SrAgGa3 in I4mm
functional: PBEsol
crystallographic density D<sub>x</sub>: 6.446 g/cm^3
average nearest-neighbour interatomic distance: 2.739 Å
cell length a: 4.313 Å
lattice parameter c: 11.21 Å
mean distance between the strontium site and the 16 closest atoms: 3.423 Å

Ag3AuC4N4S4 in P1
functional: r2SCAN-L
calculated minimum direct energy gap: 2.637 eV

CdTe in P6<sub>4</sub>22, No. 181
functional: PBE0
volume per atom: 31.2 Å3/atom
measured: CdTe (F-43m): volume = 34.01 Å³/atom (diffraction)

α-Bi<sub>2</sub>SeO<sub>5</sub> in Aem2, No. 39, +3.6% shear strain between [001] and [100]
functional: rVV10
calculated minimum direct energy gap: 2.736 eV

RbLiCuAs in P2<sub>1</sub>/m, No. 11, +3% biaxial strain in the (001) plane, other dimensions held
functional: GLLB-SC
calculated minimum direct energy gap: 2.200 eV

B19 MoPt, -1.5% biaxial strain in the (001) plane
functional: HSE06
calculated VBM–CBM gap: 0.00 eV

ordered ZnSe<sub>0.2</sub>Te<sub>0.8</sub> in Cm, No. 8
functional: PBEsol
calculated minimum direct energy gap: 1.081 eV

Ba2SrRuO6 in Fm-3m
functional: revTPSS
DOS within ~0.2 eV of E<sub>F</sub>: 0.496 states/eV per atom
spin polarization around the Fermi energy: 97.73 %
largest local spin magnetic moment μ<sub>spin</sub>: 1.292 μ_B

CuNCO in P2<sub>1</sub>/m, No. 11, -1.5% biaxial strain in the (001) plane
functional: TPSSh
calculated VBM–CBM gap: 3.86 eV

CoPd<sub>2</sub>Pt<sub>4</sub> in R3m, No. 160
functional: MACE-MPA-0 (machine-learned potential)
volume per atom: 15.1 Å3/atom

AuCu<sub>2</sub>Li in I-4m2, No. 119
functional: HSE06
DOS within ~0.2 eV of E<sub>F</sub>: 0.219 states/eV per atom
average v<sub>F</sub>: 11.85 10⁵ m/s

Nb<sub>2</sub>Ti<sub>2</sub>BiSb in I4mm, No. 107, on the lattice of Zr2Ti2BiSb
functional: SevenNet-0 (machine-learned potential)
elastic stiffness coefficient c<sub>11</sub>: 96.80 GPa
elastic stiffness coefficient c<sub>12</sub>: 109.9 GPa
elastic stiffness coefficient c<sub>13</sub>: 91.83 GPa
elastic stiffness coefficient c<sub>33</sub>: 146.7 GPa
elastic stiffness coefficient c<sub>44</sub>: 11.07 GPa

Cd5MgS3Se3 in P3m1
functional: PBEsol
formation energy: -0.70 eV/atom

InGa<sub>4</sub>Al<sub>2</sub>As<sub>7</sub> in R3m, No. 160
functional: MACE-MPA-0 (machine-learned potential)
Voigt–Reuss–Hill shear modulus: 29.51 GPa
Young's modulus E in the Hill approximation: 76.90 GPa
elastic stiffness coefficient c<sub>11</sub>: 114.0 GPa
elastic stiffness coefficient c<sub>12</sub>: 45.09 GPa
elastic stiffness coefficient c<sub>13</sub>: 36.10 GPa
elastic stiffness coefficient c<sub>33</sub>: 123.5 GPa

SrAt2 in P-3m1
functional: HSE06+D3
volume per atom: 50.0 Å3/atom

Fe<sub>5</sub>AlSi<sub>4</sub> in P4/mmm, No. 123
functional: r2SCAN
DOS within ~0.2 eV of E<sub>F</sub>: 0.233 states/eV per atom